First-principles data

Formula; Space group; Case; Functional; Result; observed
Co3Au; Pm-3m; -; DFT (r2SCAN); "density of states within about 0.2 eV of the Fermi level 0.717 states/eV per atom; mean Fermi velocity 3.706 10⁵ m/s; spin polarisation near the Fermi level -60.47 %; shear modulus (Hill average) 86.89 GPa; Young's modulus (Hill average) 224.9 GPa; elastic constant C11 254.1 GPa"; -
CdZn3O4; Amm2; -; PBE0@PBE; calculated smallest direct gap 2.669 eV; CdZn3O4 (alloy, P63mc): band gap = 2.46 eV (film, near-band-edge luminescence)
WO3; P4/nmm; -; HSE06@PBE; calculated smallest direct gap 2.235 eV; WO3 (P21/c): smallest direct gap = 3.5 eV (direct optical gap, photoelectrochemical)
GdFeO3; No. 221; at 20 GPa; rigid-ion Morse (force field); volume 10.7 Å³/atom; GdFeO3 (Pnma) at ambient pressure: volume = 11.50 Å³/atom (diffraction)
MoV3S8; No. 12; -; DFT (LDA); volume 15.3 Å³/atom; -
Ag; -; -; DFT-PBE; "density of states within about 0.2 eV of the Fermi level 0.274 states/eV per atom; mean Fermi velocity 13.95 10⁵ m/s; shear modulus (Hill average) 27.54 GPa; Young's modulus (Hill average) 75.04 GPa; elastic constant C11 110.7 GPa; elastic constant C12 80.99 GPa"; shear modulus = 28 GPa (fcc), Young's modulus = 78 GPa, C11 = 120 GPa (fcc, single crystal, 298 K), C12 = 93.7 GPa (single crystal, 300 K, adiabatic)
VPtSi; No. 216; -; PET-OMat-S (machine-learned potential); formation energy -0.46 eV/atom; -
InS; -; sheet, uniaxially strained in-plane by +3.2%, normal to a shortest lattice vector, remaining dimensions unchanged; HSE06+D3(BJ)-ATM; calculated band gap 2.53 eV; -